With DFT (PBEsol), we obtain for Ba2AuIn3 (space group No. 8) ((001) plane strained biaxially by -1.5%) (remark: without LO-TO splitting) a highest optical phonon frequency at Γ of 145 cm⁻¹.

Calculations on 4H-SnS2 (space group P63mc) with HSE06+D3 (remark: without LO-TO splitting) yield a highest optical phonon frequency at Γ of 371 cm⁻¹. As measured, SnS2 (P-3m1) has a highest zone-centre phonon of 339 cm⁻¹ (single crystal, room-temperature far-infrared reflectivity).

With MACE-MPA-0 (machine-learned potential), we obtain for KTlSSe (space group No. 24) (remark: without LO-TO splitting) a highest optical phonon frequency at Γ of 270 cm⁻¹.

Calculations on Cs3RbAu2P2 (space group No. 6) ((001) plane strained biaxially by +1.5%) with r2SCAN meta-GGA (remark: without LO-TO splitting) yield a highest optical phonon frequency at Γ of 291 cm⁻¹.

With DFT (PBEsol), we obtain for Hg2ZnSeTe2 (space group Imm2) (at 1.5 GPa) (remark: without LO-TO splitting) a highest optical phonon frequency at Γ of 189 cm⁻¹.

Calculations on MgCoB (space group No. 129) with DFT (PBEsol) (remark: without LO-TO splitting) yield a highest optical phonon frequency at Γ of 549 cm⁻¹.

Calculations on Zr2Si (space group No. 140) ((001) plane strained biaxially by -0.8%) with PET-OMat-S (machine-learned potential) (remark: without LO-TO splitting) yield a highest optical phonon frequency at Γ of 337 cm⁻¹.

Calculations on MgYScIn (space group No. 216) with HSE06 hybrid DFT (remark: without LO-TO splitting) yield a highest optical phonon frequency at Γ of 239 cm⁻¹.